Computed values

According to r²SCAN, the (11-20) facet of trigonal AlMoTiC in P-3m1 (slab thickness = 4.5 Å) has a density of electronic states g(E) within roughly 0.2 eV on either side of the Fermi level of 0.630 states/eV per atom. At the r2SCAN+rVV10 level, As incorporated on the Se sublattice (next to 3 Bi) in triclinic Bi2MnSe2Te2 in P1 (1 out of 8) (remark: doubtful: the moment doesn't fit the electron count, so bands are partly filled on this k-mesh) shows a net spin magnetization integrated over the cell of 0.817 μ_B and a maximum local spin moment of 4.312 μ_B. According to PBEsol, a (11-20) surface slab of Ta2CS (thickness t ≈ 8 Å (ordered-cell indices), B substitution at the outermost C sites) has a density of electronic states g(E) within roughly 0.2 eV on either side of the Fermi level of 0.550 states/eV per atom. According to PBEsol, hexagonal Sn6Mn6Y in P6/mmm has a magnetic moment per atom of 0.98 μB/atom. At the r2SCAN+D3(BJ) level, monoclinic InY3O6 in Pc shows a mixing energy relative to In2O3 and Y2O3 in the Pbcn structure of 9.707 meV atom⁻¹. According to r²SCAN, monoclinic InAl2ScO6 in Cm (remark: doubtful) has a hole effective mass (harmonic mean over directions) of 1.845 m_0. At the PBEsol level, the (111) facet of cubic BiMg3 in Pm-3m (slab thickness = 13.2 Å) shows a specific surface energy of 0.51 J/m2. At the r²SCAN level, a neutral As vacancy in hexagonal CuNaAs in P63/mmc (24-atom cell, μ_i = μ_i(pure element)) (remark: doubtful: the cell, or its vacuum, may be too small for this result) shows an energy of formation of 1.71 eV. According to PET-MAD-S 1.6 (machine-learned potential), Sb incorporated on the Ge sublattice (site 4 of 4) in monoclinic Pt2GeSi in Pm (1 out of 8) has a substitution energy E_sub of 0.73 eV. At the PET-MAD-S 1.6 (machine-learned potential) level, tetragonal BiAlW in I4mm (remark: without LO-TO splitting) shows a highest-frequency Γ mode without LO–TO splitting of 306 1/cm. At the HSE06 level, the (10-10) facet of hexagonal Li3P (slab thickness = 10.9 Å) shows a calculated direct band gap of 0.873 eV. According to r²SCAN, the (11-20) surface of Pb2SSe in R-3m (4.3 Å film) has an electron affinity (EA) of 3.02 eV. According to PBE+D3(BJ), a neutral Te vacancy (site 1 of 2) in hexagonal InTe in P-6m2 (calculated in a cell of 32 atoms) has a calculated highest occupied to lowest unoccupied eigenvalue gap of 0.055 eV. At the PBEsol level, the (110) facet of tetragonal GaInN2 in I-42d (slab thickness = 5.1 Å) shows an electron affinity (EA) of 4.50 eV. At the PBE+D3(BJ) level, the (10-10) facet of trigonal Sn6CuAu5 in P-3m1 (slab thickness = 7.5 Å) shows a work function of 4.27 eV. At the PBE level, wurtzite SiGe in P63mc shows an a-axis lattice constant of 3.943 Å, a c lattice constant of 6.510 Å, a D_calc of 3.816 g/cc, a ⟨d_NN⟩ of 2.419 Å and an average distance d_avg from Si to the 4 nearest atoms of 2.424 Å. At the PBEsol level, trigonal Cd4S2SeTe in P3m1 shows a calculated highest occupied to lowest unoccupied eigenvalue gap of 0.000 eV. At the PW91 level, a neutral N self-interstitial in alpha-Ge3N4 (Ge-rich case, periodic cell with 28 atoms) (remark: doubtful: it includes the strain energy of another functional's geometry) shows an energy of formation of 3.89 eV. At the HSE03 level, Si incorporated on the B sublattice (site 2 of 3) in trigonal Al2GaB3N6 in P3m1 (1 out of 12) shows a calculated max. energy gap near E_F of 1.859 eV, a calculated highest occupied to lowest unoccupied eigenvalue gap of 0.774 eV, a net spin magnetization integrated over the cell of 0.983 μ_B and a maximum local spin moment of 0.120 μ_B. According to rev-vdW-DF2, an isolated sheet of rhombohedral GeBiSbTe4 in R3m (2-layer slab) (remark: doubtful) has a work function of 5.37 eV. According to PBE, the (100) surface of Ga4AlSb5 in Imm2 (8.8 Å film) has a ⟨d_NN⟩ of 2.676 Å, a slab thickness between the outermost nuclei of 7.210 Å and a separation of the closest pair of atoms of 2.664 Å. According to HSE06@PBE, the (001) facet of rutile GeO2 (slab thickness = 7.3 Å) has a calculated bandgap energy of 2.01 eV. Experiment gives bulk GeO2 (rutile, P42/mnm) a band gap of 4.68 eV (10 K, optical absorption). According to PBE, GeSi2N4 in Pm has an a-axis lattice constant of 7.790 Å, a lattice constant b of 2.987 Å and a c lattice constant of 7.819 Å. According to MACE-MPA-0 (machine-learned potential), MnWCoNi in Fmmm has a formation energy from the elements of -0.02 eV atom⁻¹.